First-principles data

At the r2SCAN level, Sc2HfGa6 [No. 191] shows a volume of 17.2 Å³/atom. At the r2SCAN level, Sc4AgIn2Ga [R-3m] shows a volume of 20.9 Å³/atom. At the r2SCAN level, La2PdPt4Sn3 [No. 115] shows a volume of 22.0 Å³/atom. According to r2SCAN+rVV10, Ag6RuCl12 [No. 148] has a volume of 22.5 Å³/atom. According to r2SCAN, K2CeCuF8 [No. 2] has a volume of 15.9 Å³/atom. According to r2SCAN, Li2AgBiF6 [R3] has a volume of 11.8 Å³/atom. At the r2SCAN+rVV10 level, Ba4GeP4 [No. 137] shows a volume of 31.2 Å³/atom. According to r2SCAN, LaY2Cu [P4mm] has a volume of 28.8 Å³/atom. At the r2SCAN level, Y6CuSe5 [C2/m] shows a volume of 24.1 Å³/atom. At the r2SCAN level, Mg6AgGa [No. 139] shows a volume of 20.5 Å³/atom. At the r2SCAN level, Ba3Rh4Cu2 [No. 12] shows a volume of 23.2 Å³/atom. At the r2SCAN+U level, ZnNiSiO4 [No. 63] shows a volume of 10.2 Å³/atom. At the r2SCAN+U+rVV10 level, PbMn3Br8 [No. 166] shows a volume of 29.2 Å³/atom. At the r2SCAN level, Rb2AgCuF8 [Immm] shows a volume of 15.8 Å³/atom. At the r2SCAN+U level, CuMnWO6 [No. 102] shows a volume of 10.3 Å³/atom. According to r2SCAN, V14WAl [Cmmm] has a volume of 13.7 Å³/atom. At the r2SCAN+rVV10 level, ordered Rb0.5Li0.5YSe2 [No. 63] shows a volume of 26.6 Å³/atom. According to r2SCAN+rVV10, RbAg2NbCl8 [No. 2] has a volume of 27.3 Å³/atom. According to r2SCAN+rVV10, Na2SiSe4 [No. 12] has a volume of 26.2 Å³/atom. According to r2SCAN, TiCu4Sn [No. 216] has a volume of 14.0 Å³/atom. According to r2SCAN+rVV10, K2OsCOBr5 [No. 62] has a volume of 26.8 Å³/atom. When K2OsCOBr5 (Pna21) is measured, the volume is 27.87 Å³/atom (diffraction). At the r2SCAN+U level, Mg2Mn3O8 [No. 160] shows a volume of 10.7 Å³/atom. At the r2SCAN level, Ca2Pd4Ga3 [No. 64] shows a volume of 17.9 Å³/atom. According to r2SCAN, SrAu [No. 11] has a volume of 29.4 Å³/atom. In the lab, it shows a volume of 29.10 Å³/atom (diffraction). At the r2SCAN level, Ir3Te2Se6 [R-3] shows a volume of 21.6 Å³/atom. According to r2SCAN, TiCo3H [No. 221] has a volume of 9.4 Å³/atom. At the r2SCAN level, LiZnGaF6 [P42nm] shows a volume of 10.7 Å³/atom. At the r2SCAN level, HoNi9In2 [P4/mbm] shows a volume of 13.3 Å³/atom. According to r2SCAN, RaGe7P12 [No. 148] has a volume of 22.1 Å³/atom. At the r2SCAN level, Pt3Ga2Sb [No. 63] shows a volume of 18.1 Å³/atom. At the r2SCAN level, Yb(IO3)3 [No. 14] shows a volume of 15.3 Å³/atom. According to r2SCAN, MgCd2O3 [No. 164] has a volume of 11.8 Å³/atom.